crystal	symmetry	case	functional	remark	result	measured
Ba$_{4}$Bi$_{2}$S	I4/mmm	at 4.5 GPa	HSE06	-	mean electron mass 0.25 m_e	-
NaIn$_{2}$Cl$_{3}$	Immm	-	PBEsol	doubtful	hole mass (harmonic mean over directions) 0.642 m_e	-
Ag$_{2}$CeN$_{2}$	P$\bar{3}$m1	+2.4% biaxial (0001) strain at constant perpendicular cell length	MACE-MPA-0 (machine-learned potential)	-	energy relative to the unstrained cell 14.12 meV/atom; mean in-plane stress, positive in tension 5.610 GPa	-
MoP	P63/mmc	+2% biaxial strain in the (0001) plane	LDA	-	calculated band gap 0.00 eV	unstrained MoP (P-6m2): band gap 0 eV (a metal, no gap)
CrZn	P4/nmm	spins parallel	r2SCAN	-	largest spin moment on one atom 0.000 μB	-
C$_{6}$H$_{4}$BrNO	P2$_{1}$/c	at 6 GPa	SCAN0	-	calculated band gap 4.65 eV	-
Sr$_{2}$Pt$_{3}$CuSn$_{4}$	P$\bar{4}$m2	-	PBEsol	-	energy of formation -0.70 eV/atom	-
Bi$_{2}$SbS$_{2}$	C2/m	lattice fixed to that of Bi$_{2}$AsS$_{2}$	r2SCAN	-	mean distance to the nearest neighbour 2.630 Å; mean distance from the Sb site to its first shell of neighbours 2.752 Å	-
C10H5Cl2NO2	P-1	at 1 GPa	HSE06+D3	-	volume 10.9 Å³/atom	C10H5Cl2NO2 (P-1) at ambient pressure: volume 11.82 Å³/atom (173 K, diffraction)
Co$_{3}$GaVSe$_{8}$	R3m	-	PBEsol+DMFT	-	largest lasting moment of a d shell in the paramagnet 0.212 μB; largest instantaneous moment of a d shell 1.812 μB; mass enhancement of the quasiparticles 1.305	-
Sc$_{3}$Pt$_{2}$Ag	P4/mmm	-	HSE06	-	calculated band gap 0.00 eV	-
YTi$_{2}$Ru$_{3}$	P4/mmm	-	MACE-MPA-0 (machine-learned potential)	-	elastic constant C44 46.32 GPa; Poisson's ratio (Hill average) 0.319; longitudinal speed of sound in a polycrystal 5.546 km/s; transverse speed of sound in a polycrystal 2.858 km/s; elastic Debye temperature 375.4 K	-
KScO$_{2}$	P6$_{3}$/mmc	at 10 GPa	WC	-	calculated smallest direct gap 4.252 eV	-
NaScSn$_{2}$O$_{6}$	R3	-	HSE06	-	volume 12.0 Å³/atom	-
BaCo$_{2}$H$_{6}$	P6/mmm	-	PBEsol	-	net moment 0.26 μB/atom	-
Sc$_{2}$Ti$_{6}$N	Fm$\bar{3}$m	uniaxial strain ∥ [001]: -1.5%	MS-B86bl	-	density of states within about 0.2 eV of the Fermi level 1.240 states/eV per atom	-
NpSbTe	P4/nmm	-	PBEsol+SOC	-	density of states within about 0.2 eV of the Fermi level 2.081 states/eV per atom; largest spin moment on one atom 3.362 μB; largest orbital moment on one atom, in size 3.403 μB	-
BaAg2Si	P63/mmc	-	PET-MAD-S 1.6 (machine-learned potential)	-	elastic constant C44 15.29 GPa; Poisson's ratio (Hill average) 0.306; longitudinal speed of sound in a polycrystal 3.438 km/s; transverse speed of sound in a polycrystal 1.819 km/s; elastic Debye temperature 205.6 K	-
ordered Ga$_{0.2}$In$_{0.6}$Al$_{0.2}$N	Imm2	-	HSE06	-	density 6.301 g/cm³; mean distance to the nearest neighbour 2.043 Å; lattice constant a 3.359 Å; lattice constant b 3.360 Å; lattice constant c 23.87 Å; mean distance from the Ga site to its 4 nearest neighbours 1.983 Å	-
Ti$_{2}$N$_{2}$O	Cmc2$_{1}$	-	SevenNet-l3i5+D3(BJ) (machine-learned potential)	-	volume 16.3 Å³/atom	-
hexagonal FeGe	P6/mmm	-	BEEF-vdW	-	density of states within about 0.2 eV of the Fermi level 0.837 states/eV per atom; spin polarisation near the Fermi level -36.23 %; largest spin moment on one atom 1.493 μB	ordered moment 1.7 μB (hexagonal, for Fe, neutron diffraction)
In$_{5}$As$_{3}$S$_{3}$	Pmm2	-	PBEsol	-	onset of strong absorption (10 per μm) 1.939 eV; reflectance at 589 nm 34.20 %; refractive index at 589 nm 3.686; extinction coefficient at 589 nm 0.672; refractive index at 193 nm 1.335; extinction coefficient at 193 nm 2.161	-
PtSi$_{2}$O$_{4}$	P2$_{1}$/c	-	CAM-B3LYP	-	calculated band gap 5.23 eV	-
CuTe	P4$_{2}$/mnm	-	LDA	-	calculated band gap 0.00 eV	-